Within PBEsol, rhombohedral BaTiO3 (R3m) (+3% uniaxial strain along [0001]) (remark: doubtful) is found to have a directionally averaged hole effective mass (harmonic mean) of 1.210 m₀.
calcium palladium hydride (CaPdH3) (Pm-3m) (using the CaNiH3 cell parameters) was studied in r2SCAN, where its calculated Eg equals 0.00 eV.
Within PBEsol, magnesium copper oxide (MgCu3O4) (Pm) is found to have a DOS within ~0.2 eV of EF of 0.852 states/eV per atom.
Hg2ZnSTe2 (Imm2) was studied in PBE, where its ΔEf equals -0.32 eV/atom.
Within LDA, Ba2NI (R-3m) is found to have an electron band mass of 0.52 m₀.
Within PBEsol, epsilon-iron monosilicide (P2_13) is found to have a shear modulus (VRH average) of 152.6 GPa, an aggregate Young's modulus Y (VRH) of 377.9 GPa, a second-order elastic constant C11 of 422.9 GPa, a second-order elastic constant C12 of 149.1 GPa, a second-order elastic constant C44 of 164.1 GPa and a ν_VRH of 0.238. When FeSi (P213) is measured, the shear modulus is 116.5 GPa (ultrasonic interferometry with synchrotron X-rays), the Young's modulus is 312 GPa (polycrystal, 273 K, flexural resonance), the C11 is 316.7 GPa (single crystal, 300 K), the C12 is 105.8 GPa (single crystal, 6.5 K, ultrasonic pulse-echo) and the C44 is 125.2 GPa (single crystal, 300 K).
Within PBEsol, WS3 (tungsten trisulfide) (P6/mmm) (under an applied pressure of 3 GPa) is found to have a DOS within ~0.4 eV of EF of 0.524 states/eV per atom.
Within MACE-MPA-0 (machine-learned potential), PbMn2SeTe2 (Imm2) is found to have an average volume per atom of 34.4 Å³ per atom.
Within MACE-MPA-0 (machine-learned potential), intermetallic PtRhCo2 (P2/m) is found to have a minimum optical phonon frequency ω_min at the Γ point (imaginary modes negative) of -104.3 1/cm.
A freestanding sheet of SnO (tin monoxide) (uniaxial strain εxx = +1%, x ∥ shortest lattice vector) was studied in PBE+D3(BJ), where its CBM depth below vacuum equals 2.40 eV.
CdZn3Se2Te2 (Pm) (+2.4% biaxial strain in the (001) plane) was studied in mBJ (remark: doubtful), where its directionally averaged hole effective mass (harmonic mean) equals 0.566 m₀.
Within PBEsol, a freestanding sheet of NiO8I2 is found to have a largest atomic spin magnetic moment of 1.426 μB.